Simulation summary

[GGA-PBE] orthorhombic tridymite (silica) in C222₁, no. 20, +2.4% uniaxial strain along [100]: cell length a = 5.169 Å, b-axis length = 8.886 Å, c-axis length = 8.528 Å, D_calc = 2.037 g/cc, mean nearest-neighbour (NN) spacing = 1.620 Å, shortest Si–neighbor distance in the first coordination shell = 1.615 Å; vs measured: SiO2 (C2221): a = 5.034, b = 8.755, c = 8.212 Å (diffraction, on the paper's own axes); unstrained SiO2 (α-tridymite, C2221): density = 2.26 g/cm³ (natural mineral)
[rSCAN] gold difluoride (AuF₂), free-standing 2D crystal: work function = 6.3 eV
[r²SCAN] TiSnSe₄ in Imma, no. 74: ΔHf = -0.8 eV/atom
[GLLB-SC] Ga₂PAs in Cm, no. 8, -1.6% uniaxial strain along [001]: hole conductivity effective mass (directional harmonic mean) = 0.223 m0
[PET-MAD-S 1.6 (machine-learned potential)] rock-salt barium selenide: V/N = 37 Å³ per atom; vs measured: volume = 35.94 Å³/atom (diffraction)
[HSE] Pt3TeSe5 in P31m: theoretical band gap Eg = 0.0 eV
[GGA-PBE] SnPbGe₂ in Pmm2, no. 25: mean density of states in a window of roughly ±0.2 eV centred on EF = 0.183 states/eV per atom, average Fermi velocity = 5.711 10⁵ m/s
[r²SCAN] tungsten triselenide (WSe₃) in P6/mmm, no. 191, at 8 GPa: cell length a = 9.185 Å, c-axis length = 4.758 Å, D_calc = 6.030 g/cc, mean nearest-neighbour (NN) spacing = 2.397 Å, average of the 2 shortest interatomic distances from the Se site = 2.403 Å
[PW91] Co₂Ni₂Al₃ in R3̄m, no. 166: magnetic moment per atom = 0.4 μ_B/atom
[CHGNet 0.3.0 (machine-learned potential)] BiSbTe₃, free-standing 2D crystal, +0.75% uniaxial strain in its plane, at right angles to a shortest lattice vector: strain energy = 0.084 meV atom⁻¹, uniaxial stress as force per unit width (positive for tension) = 0.095 N/m
[rev-vdW-DF2] rhombohedral SbI3 in R-3, -0.5% biaxial strain in the (0001) plane: theoretical direct gap Eg,dir = 2.001 eV; vs measured: unstrained SbI3 (R-3): band gap = 2.2 eV
[PET-OMat-S (machine-learned potential)] Ga₅Al₅C₆As₂ in P3m1, no. 156, +0.5% biaxial strain in the (0001) plane: V/N = 14 Å³ per atom